First-principles data

When cubic BaCl2 is calculated with r²SCAN, the volume is 33 Å³ per atom. In the lab, it shows a volume of 32.95 Å³/atom (diffraction). We ran r²SCAN on a (001)-oriented surface of Al2Ni in Immm (12.0 Å thick layer) and found that its work function is 4.2 eV. When a (0001)-oriented surface of GaCo3 in P6_3/mmc (6.1 Å thick layer) is calculated with r²SCAN, the density of states within about 0.2 eV of the Fermi level is 0.666 states/eV per atom, the spin polarisation near the Fermi level is -52.66 % and the largest spin moment on one atom is 1.839 μB. When Y2TaNbO8 in C222 is calculated with HSE06@PBE, the calculated band gap is 4.1 eV. We ran DFT-LDA on V_O^{0} in NbLaO4 in I4_1/a (24-atom supercell, referenced to the pure elements) (remark: doubtful: it includes the strain energy of another functional's geometry) and found that its defect formation energy is 6.6 eV. When ThCr2Si2-type Co2ScSi2 is calculated with GGA-PBE, the density of states within about 0.4 eV of the Fermi level is 0.530 states/eV per atom. When the (11-20) surface of Zr2CS MAX phase in P63/mmc (3.4 Å film) is calculated with GGA-PBE, the density of states within about 0.2 eV of the Fermi level is 0.623 states/eV per atom. We ran GGA-PBEsol on a (100)-oriented surface of Ni2LuB2C in I4/mmm (6.9 Å thick layer) and found that its density of states within about 0.2 eV of the Fermi level is 0.511 states/eV per atom. We ran PET-OMat-S+D3(BJ) (machine-learned potential) on Bi_Mo in 2H-MoSe2 (doped at 1 in 8, biaxially strained by +3% in the (0001) plane) and found that its substitution energy is 4.2 eV. When a 2D sheet of ordered W0.5Mo0.5Te2 in Pmn2_1 (4 ML) is calculated with DFT-LDA, the density of states at the Fermi level is 0.238 states/eV per atom. When a (100)-oriented surface of monoclinic GaInO3 in C2/m (12.9 Å thick layer) is calculated with GGA-PBE, the ionization potential is 6.7 eV. We ran GGA-PBE on a (100)-oriented surface of Ni2CoSi6 in I4/mmm (3.8 Å thick layer) and found that its work function is 4.5 eV. We ran GGA-PBEsol on As_Sn (10-fold site) in ordered Zr0.5Ti0.5Sn in Pmn2_1 (on 1 of 16 sublattice sites) and found that its density of states within about 0.4 eV of the Fermi level is 0.558 states/eV per atom. When Ga_Zn (site 1 of 3) in ordered Mg0.25Zn0.75O in Cm (doped at 1 in 12, biaxially strained by -2.4% in the (11-20) plane) is calculated with PBEsol+U, the calculated widest gap near the Fermi level is 1.014 eV and the calculated gap between filled and empty levels is 0.000 eV. Measurements on Mg0.25Zn0.75O (alloy, wurtzite, P63mc) find a band gap of 3.8 eV (film, 300 K, optical absorption). When a 2D sheet of 3R-MoSSe in R3m (2 ML) is calculated with HSE06@PBE (remark: doubtful), the electron affinity is 4.5 eV. We ran PET-OMat-S+D3(BJ) (machine-learned potential) on GaP and found that its volume is 20 Å³ per atom. As measured, it has a volume of 20.24 Å³/atom (diffraction).